Experimentally, unstrained Ga (Cmcm) has a volume of 18.68 Å³/atom (257 K, diffraction). PET-OMat-S (machine-learned potential) predicts that Ga (I-43d, no. 220) (-0.8% uniaxial strain along [111]) has a mean atomic volume of 19.2 Å³ per atom.

PET-OMat-S (machine-learned potential) predicts that AgAsO₂ (C2, no. 5) (+1% uniaxial strain along [001]) has a mean atomic volume of 17.5 Å³ per atom.

PBE+U predicts that NiSrBaF₆ (Aea2, no. 41) has a mean atomic volume of 16.8 Å³ per atom.

In experiments on unstrained Sc2Si2O7 (C2/m), the volume is 11.47 Å³/atom (diffraction). rigid-ion Morse (force field) predicts that thortveitite (Sc2Si2O7) (C2/m) (+1% biaxial strain in the (001) plane) has a mean atomic volume of 11.8 Å³ per atom.

PET-OMat-S (machine-learned potential) gives GaBAsSb (R3m) a mean atomic volume of 20.5 Å³ per atom.

PBEsol predicts that Al₅As₄Sb (Cm, no. 8) has a mean atomic volume of 24.1 Å³ per atom.

PBE gives Hf4PdCd (C2/m) (-3% uniaxial strain along [010]) a mean atomic volume of 20.6 Å³ per atom.

SevenNet-0 (machine-learned potential) gives LiNaO (F-43m, no. 216) a mean atomic volume of 11.6 Å³ per atom.

As measured, HgTe (F-43m) has a volume of 33.50 Å³/atom (diffraction). LDA gives zinc-blende HgTe a mean atomic volume of 33.9 Å³ per atom.

AM05 predicts that TaAlPb₂O₆ (Fm-3m, no. 225) has a mean atomic volume of 12.1 Å³ per atom.

GFN1-xTB (tight binding) predicts that Sn₅Si (P-3m1, no. 164) has a mean atomic volume of 31.9 Å³ per atom.

Experiment gives CO2 (Pa-3) at ambient pressure a volume of 14.82 Å³/atom (150 K, diffraction). optB88-vdW predicts that CO₂ (P6₂22, no. 180) (at 9 GPa) has a mean atomic volume of 8.0 Å³ per atom.

PBE gives RuBiO₃ (R3c, no. 161) (+0.5% biaxial strain in the (0001) plane) a mean atomic volume of 12.4 Å³ per atom.

r²SCAN gives NbTiSiGe (Pmm2, no. 25) (+1% biaxial strain in the (001) plane) a mean atomic volume of 16.0 Å³ per atom.

PBEsol predicts that Hf₂LaNaO₆ (Amm2, no. 38) has a mean atomic volume of 13.5 Å³ per atom.

LDA gives Mo₂W (P-3m1, no. 164) (-0.5% biaxial strain in the (0001) plane) a mean atomic volume of 15.1 Å³ per atom.

PBE gives PbSrSi₂O₆ (P4/mmm, no. 123) a mean atomic volume of 10.3 Å³ per atom.

Experiment gives Ge (Fd-3m) a volume of 22.63 Å³/atom (298 K, diffraction). PET-OMAD-S (machine-learned potential) predicts that simple cubic Ge has a mean atomic volume of 18.9 Å³ per atom.

PET-MAD-S 1.6 (machine-learned potential) gives ScYSi₂O₇ (C2, no. 5) (+2% uniaxial strain along [100]) a mean atomic volume of 12.2 Å³ per atom.

PET-OMAD-S (machine-learned potential) predicts that PtTiSi (Pnma, no. 62) (+1.6% biaxial strain in the (001) plane) has a mean atomic volume of 14.8 Å³ per atom.

PW91 gives ZrHfO₄ (P-4m2, no. 115) a mean atomic volume of 11.4 Å³ per atom.

PBEsol gives Al₃YO₆ (R3, no. 146) a mean atomic volume of 9.7 Å³ per atom.

PET-MAD-S 1.6 (machine-learned potential) predicts that Pb₄InLi₃Na₈ (P-6m2, no. 187) has a mean atomic volume of 28.6 Å³ per atom.

PET-OMat-S (machine-learned potential) predicts that NbMoN2 (Pmm2) (-1.2% biaxial strain in the (001) plane) has a mean atomic volume of 10.5 Å³ per atom.